Calculated properties

## HfFe6Ga6 in Immm
DFT-PBE results
ΔH<sub>f</sub>: -0.28 eV atom⁻¹

## hexagonal iron germanide in P6/mmm, non-spin-polarized
DFT-PBE results
relative energy vs. the run started from ferromagnetic order: 235.1 meV per Fe atom

## zirconium carbosulfide MAX phase in P6<sub>3</sub>/mmc
DFT-r2SCAN results
unit-cell parameter a: 3.429 Å
cell parameter along the c axis: 12.20 Å
volumetric mass density: 6.059 g/cc
average nearest-neighbor distance: 2.418 Å
measured: a = 3.396, c = 12.11 Å (diffraction), density 6.2 g/cm³ (theoretical density from lattice parameters)

## CoS2 in Pa-3
SevenNet-0 (machine-learned potential) results
ΔH<sub>f</sub>: -0.35 eV atom⁻¹
measured: formation enthalpy -33.5 kcal/mol (298 K)

## tetragonal lithium calcium silicate in I-42m, external pressure of 10 GPa
DFT-PBEsol results
volume per atom: 9.3 Å³/atom
measured: Li2CaSiO4 (I-42m) at ambient pressure: volume 10.33 Å³/atom (diffraction)

## trigonal Ag<sub>7</sub>In<sub>3</sub> in P3m1, (0001) plane strained biaxially by -0.75%
PBE+D3(BJ) results
ε<sub>⊥</sub> (normal to the (0001) plane): 0.650 %

## monoclinic HgSeTe<sub>7</sub>Zn<sub>7</sub> in Pm, -2% [001] uniaxial strain
Stillinger-Weber (force field) results
volume per atom: 28.0 Å³/atom

## tetragonal AsMg<sub>2</sub>RbSe in I-4m2, (001) plane strained biaxially by -1%
DFT-PBEsol results
calculated bandgap energy: 0.62 eV

## lead-tin yellow type I (Pb<sub>2</sub>SnO<sub>4</sub>) in P4<sub>2</sub>/mbc, external pressure of 6 GPa
DFT-PBE results
harmonic mean of the directional hole effective masses: 1.070 m_e

## ScInAlN3 in P3m1, P3m1 order with 25% unlike pairs
PET-OMAD-S (machine-learned potential) results
bulk modulus K: 201 GPa

## monoclinic Al<sub>2</sub>Ga<sub>3</sub>InN<sub>6</sub> in Cm
PET-OMAD-S (machine-learned potential) results
Voigt–Reuss–Hill shear modulus: 93.47 GPa
Hill-averaged Young's modulus: 238.2 GPa
ν (Hill average): 0.274
Vickers hardness (empirical model): 14.11 GPa
polycrystalline longitudinal elastic wave velocity v<sub>l</sub>: 7.411 km/s
transverse elastic wave velocity in the polycrystal: 4.134 km/s

## tetragonal Au<sub>2</sub>Ge<sub>2</sub>Nd in I4/mmm
MACE-MPA-0 (machine-learned potential) results
ΔH<sub>f</sub>: -0.54 eV atom⁻¹

## 3C-SiC in F-43m, -1% biaxial strain in the (001) plane
DFT-PBE results
calculated bandgap energy: 1.32 eV
measured: unstrained SiC (3C, F-43m): band gap 2.3 eV (indirect)

## monoclinic Co<sub>6</sub>NiRu in Pm
MACE-MPA-0 (machine-learned potential) results
remark: without LO-TO splitting
highest phonon wavenumber at q = 0 (without LO–TO splitting): 235 1/cm

## trigonal Ti2MoCN2 in P-3m1, no. 164, ε = +2.4% along [1-100], all other strain components zero
MACE-MPA-0 (machine-learned potential) results
strain energy: 6.855 meV per atom
tension-positive uniaxial stress: 8.855 GPa

## tetragonal InO<sub>6</sub>Sr<sub>2</sub>Ta in I4/m
DFT (LDA) results
remark: doubtful: it includes the strain energy of another functional's geometry
ΔH<sub>f</sub>: -3.14 eV atom⁻¹